Simulation summary

At the DFT-r2SCAN level, Nd5AsS4 (space group I4/m) shows a heat of formation of -2.2 eV/atom.
At the r2SCAN+rVV10 level, Na4SiSe4 (space group Pnma) shows a shear modulus of 12 GPa and a Young's modulus E of 31 GPa.
At the r2SCAN+rVV10 level, MgLiAsO4 (space group Pnma) shows a magnetization M of 0.0 μB per atom.
At the G0W0@r2SCAN, before the exciton level, scheelite-type ZrGeO4 shows a calculated fundamental gap from G0W0 without electron–hole interaction of 6.30 eV.
At the DFT-r2SCAN level, Au4Ti (space group I4/m) shows a shear modulus of 44 GPa and a Young's modulus E of 121 GPa.
At the DFT-r2SCAN level, cubic SrF2 (nonmagnetic calculation) shows an atomic volume of 16 Å³/atom. Measurements on SrF2 (Fm-3m) find a volume of 16.26 Å³/atom (diffraction).
At the DFT-r2SCAN level, SrCaC2O6 (space group Pmc2_1) shows an atomic volume of 12 Å³/atom. In the lab, it shows a volume of 12.24 Å³/atom (diffraction).
According to r2SCAN+rVV10, SnCdAg2Se3S (space group P1) has a magnetization M of 0.0 μB per atom.
According to DFT-r2SCAN, CoHg8As7P8 (space group P1) has a magnetization M of 0.0 μB per atom.
At the r2SCAN+U level, Mo15TaY16O48 (space group P-1) shows a shear modulus of 70 GPa and a Young's modulus E of 187 GPa.
According to DFT-r2SCAN, Cr2HoGe2C (space group P4/mmm) (remark: 4f moments left out) has a maximum local moment m_max of 1.57 μB, a magnetization of 0.00 T, a magnitude of the spin polarisation P at the Fermi energy of 0.00 % and an energy gain of the FM state over the most stable alternative spin configuration of -21 meV per magnetic atom.
At the DFT-r2SCAN level, the B interstitial in B31 NiSi (remark: with the framework broken) shows a binding energy (BE) of one additional B atom of -2.14 eV.
At the DFT-r2SCAN level, ZnTi3B4 (space group P-6m2) shows a magnetization M of 0.0 μB per atom.
According to DFT-r2SCAN, In4Pd2Sc (space group P4/mmm) has an atomic volume of 20 Å³/atom.
At the DFT-r2SCAN level, InLiGe2O6 (space group Pbca) shows an atomic volume of 12 Å³/atom.
At the DFT-r2SCAN level, the (021) surface of CrZr24W7N48 (space group Cm) (no spin) shows a specific surface energy of 1.0 J/m^2.
According to HSE06+D3, BeZn3Te4 (space group P-43m) has a magnetization M of 0.0 μB per atom.
At the DFT-r2SCAN level, Nb2ThO7 (4 0 -1) (space group C2/m) shows a specific surface energy of 0.9 J/m^2.
At the the study of a defect (r2SCAN, against HSE06's band edges) level, the O self-interstitial in Ga3InO6 (space group P-1) shows a defect formation energy at mid-gap under the most favorable growth conditions of 3.28 eV and an interstitial formation energy at mid-gap (elemental reference) of 2.18 eV.
According to DFT-r2SCAN, Ni2CuSi4 (space group R-3m) has a crystallographic density Dx of 5.33 g/cm³, a ΔE vs. competing phases of 260 meV per atom, a crystal binding energy relative to isolated atoms of 4.61 eV/atom and an electronic density of states at the Fermi level N(EF) of 0.38 per eV per atom.
At the the study of adsorption in HSE06+D4 (starting from r2SCAN's structures) level, IrMoSi (2 1 0) (space group Pnma) shows an adsorption energy E_ads of CO calculated using HSE06 with the D4 dispersion correction of -2.31 eV.
At the DFT-r2SCAN level, W3B2 (space group P4/mbm) shows an elongation of the equilibrium crystal habit of 1, an equilibrium crystal shape (ECS) flatness of 1.06, an average surface energy of the equilibrium crystal shape of 2.957 J/m^2, a formation energy E_f of 5 nm NPs of -0.013 eV/atom and a degree of sphericity of the equilibrium crystal habit of 0.95.
At the DFT-r2SCAN level, a dilute solid solution of copper in Co4Fe5 (space group I4/mmm) shows a Cu solution enthalpy of 0.56 eV, a solution enthalpy ΔH_sol of Cu at the solid solubility limit of 0.56 eV, a lattice volume change per dissolved copper atom of 0.8 Å3 and a heat of solution at saturation minus that from the element of 0.00 eV.
At the DFT-r2SCAN level, NiYSi2 (1 3 1) (space group Cmcm) (nonmagnetic calculation) shows a work function φ of 4.0 eV.